Simulation summary

Task: estimate the PBEsol result for CdHgZnS3 (Imm2).
Answer: transverse elastic wave velocity in the polycrystal 1.904 km s⁻¹ and Debye temperature Θ_D from the average sound velocity 224.2 K

Task: estimate the PET-OMat-S (machine-learned potential) result for Cd2SnGeAs4 (P1).
Answer: transverse elastic wave velocity in the polycrystal 1.899 km s⁻¹ and Debye temperature Θ_D from the average sound velocity 207.8 K

Q: What does GFN1-xTB (tight binding) give for hexagonal-diamond Ge (#194)?
A: The transverse elastic wave velocity in the polycrystal is 2.463 km s⁻¹ and the Debye temperature Θ_D from the average sound velocity is 283.0 K.
When Ge (cubic, Fd-3m) is measured, the transverse speed of sound is 3.207 km/s (0 K). When Ge (diamond, Fd-3m) is measured, the Debye temperature is 370 K (0 K).

Task: estimate the GFN1-xTB (tight binding) result for GeSi9 (#160).
Answer: transverse elastic wave velocity in the polycrystal 4.317 km s⁻¹ and Debye temperature Θ_D from the average sound velocity 508.9 K

Task: estimate the PBEsol result for Y3Sc2InN6 (#10).
Answer: transverse elastic wave velocity in the polycrystal 4.467 km s⁻¹ and Debye temperature Θ_D from the average sound velocity 626.6 K

Q: What does PBEsol give for Mg2CdZn2S5 (#44)?
A: The transverse elastic wave velocity in the polycrystal is 2.561 km s⁻¹ and the Debye temperature Θ_D from the average sound velocity is 307.8 K.

Task: estimate the PBEsol result for Al5GaN6 (#157).
Answer: transverse elastic wave velocity in the polycrystal 5.586 km s⁻¹ and Debye temperature Θ_D from the average sound velocity 840.7 K

Task: estimate the PBEsol result for Al (Fm-3m).
Answer: transverse elastic wave velocity in the polycrystal 3.544 km s⁻¹ and Debye temperature Θ_D from the average sound velocity 466.9 K
In experiments on Al (Fm-3m), the transverse speed of sound is 3.1 km/s (torsion wave in bar) and the Debye temperature is 428 K (referred to 0 K).

Task: estimate the PBEsol result for Mg (Fm-3m).
Answer: transverse elastic wave velocity in the polycrystal 2.982 km s⁻¹ and Debye temperature Θ_D from the average sound velocity 351.1 K
When Mg (P63/mmc) is measured, the transverse speed of sound is 3050 m/s (mean value). When Mg (hcp, P63/mmc) is measured, the Debye temperature is 400 K.

Q: What does r2SCAN give for NbN (Fm-3m)?
A: The transverse elastic wave velocity in the polycrystal is 3.925 km s⁻¹ and the Debye temperature Θ_D from the average sound velocity is 593.9 K.
Experiment gives it a Debye temperature of 363 K (calorimetric, heat capacity). Experiment gives NbN (hexagonal epsilon-NbN, P63/mmc) a transverse speed of sound of 4.91 km/s (ceramic, 300 K, ultrasonic interferometry).

Task: estimate the PBEsol result for cubic TiAl3.
Answer: transverse elastic wave velocity in the polycrystal 4.638 km s⁻¹ and Debye temperature Θ_D from the average sound velocity 614.7 K
Experimentally, TiAl3 (I4/mmm) has a Debye temperature of 681 K (single crystal, 295 K, from elastic constants, ultrasonic velocities).

Q: What does EDIP (force field) give for hexagonal diamond Si (P63/mmc)?
A: The transverse elastic wave velocity in the polycrystal is 5.260 km s⁻¹ and the Debye temperature Θ_D from the average sound velocity is 639.2 K.
Experimentally, Si (Fd-3m) has a transverse speed of sound of 5.35 km/s (298 K, isotropic average from elastic moduli). Experimentally, Si (diamond type, Fd-3m) has a Debye temperature of 625 K.